Computed values

- cesium copper selenide CsCu<sub>4</sub>Se<sub>3</sub> in P4/mmm: r2SCAN volumetric mass density 6.128 g/cm³, nearest-neighbor distance averaged over all atoms 2.589 Å, unit cell dimension a 4.076 Å, lattice constant c 10.18 Å, ⟨d<sub>NN</sub>⟩ (Cs site, 8-fold coordination) 3.669 Å; vs experiment: a = 4.09, c = 10.07 Å
- cadmium copper oxide Cd<sub>3</sub>Cu<sub>5</sub>O<sub>8</sub> in Imm2: PBE+D3(BJ) volumetric mass density 6.404 g/cm³, nearest-neighbor distance averaged over all atoms 1.999 Å, unit cell dimension a 5.510 Å, lattice parameter b 5.609 Å, lattice constant c 13.14 Å, ⟨d<sub>NN</sub>⟩ (Cu site, 4-fold coordination) 1.945 Å
- cubic double perovskite Cs2NaBiF6: PBE volumetric mass density 4.988 g/cm³, nearest-neighbor distance averaged over all atoms 2.502 Å, unit cell dimension a 9.340 Å, ⟨d<sub>NN</sub>⟩ (Bi site, 6-fold coordination) 2.290 Å; vs experiment: a = 9.19 Å (diffraction)
- bcc Ti: PBE volumetric mass density 4.603 g/cm³, nearest-neighbor distance averaged over all atoms 2.820 Å, unit cell dimension a 3.256 Å, shortest Ti nearest-neighbor distance 2.820 Å; vs experiment: density 4.31 g/cm³ (β, cubic), a = 3.32 Å (BCC, above 882 C)
- scandium aluminum tungsten oxide ScAl<sub>5</sub>WO<sub>12</sub> in P1: PBE volumetric mass density 4.969 g/cm³, nearest-neighbor distance averaged over all atoms 1.890 Å, unit cell dimension a 5.595 Å, lattice parameter b 5.779 Å, lattice constant c 6.018 Å, ⟨d<sub>NN</sub>⟩ (Sc site, 6-fold coordination) 2.134 Å
- rock salt ZrN in Fm-3m: PBE volumetric mass density 7.199 g/cm³, unit cell dimension a 4.596 Å; vs experiment: density 7.09 g/cm³ (cubic, 298 K), a = 4.585 Å (rocksalt, diffraction)
- Ca2FeNbO6 in P4/mmm: PBEsol volumetric mass density 4.671 g/cm³, nearest-neighbor distance averaged over all atoms 2.041 Å, unit cell dimension a 3.879 Å, lattice constant c 7.677 Å, ⟨d<sub>NN</sub>⟩ (Ca site, 12-fold coordination) 2.744 Å
- ordered PbZr<sub>0.5</sub>Hf<sub>0.5</sub>O<sub>3</sub> in R3m: PBE volumetric mass density 8.697 g/cm³, nearest-neighbor distance averaged over all atoms 2.127 Å, unit cell dimension a 5.914 Å, lattice constant c 14.75 Å, shortest Pb nearest-neighbor distance 2.449 Å
- cubic CsO4Cl in F-43m, -0.5% uniaxial strain along [110]: PBE volumetric mass density 2.925 g/cm³, nearest-neighbor distance averaged over all atoms 1.790 Å, min. Cl–1NN distance 1.466 Å, maximum first-shell Cl–neighbour separation r<sub>max</sub> 1.467 Å; vs experiment: unstrained CsO4Cl (orthorhombic, Pnma): density 3.327 g/cm³ (277 K)
- Cd<sub>3</sub>S<sub>2</sub>Se in I4/mmm: PBE volumetric mass density 6.087 g/cm³, nearest-neighbor distance averaged over all atoms 2.731 Å, unit cell dimension a 3.955 Å, lattice constant c 16.75 Å, ⟨d<sub>NN</sub>⟩ (Cd site, 6-fold coordination) 2.795 Å
- iron platinum boride FePtB in Cm: PBE volumetric mass density 13.00 g/cm³, nearest-neighbor distance averaged over all atoms 2.067 Å, unit cell dimension a 7.757 Å, lattice parameter b 4.462 Å, lattice constant c 7.753 Å, conventional unit-cell parameter β 94.49 degrees
- In<sub>3</sub>BAs<sub>4</sub> in Cm: PBEsol volumetric mass density 5.665 g/cm³, nearest-neighbor distance averaged over all atoms 2.357 Å, unit cell dimension a 13.52 Å, lattice parameter b 4.048 Å, lattice constant c 7.106 Å, conventional unit-cell parameter β 99.00 degrees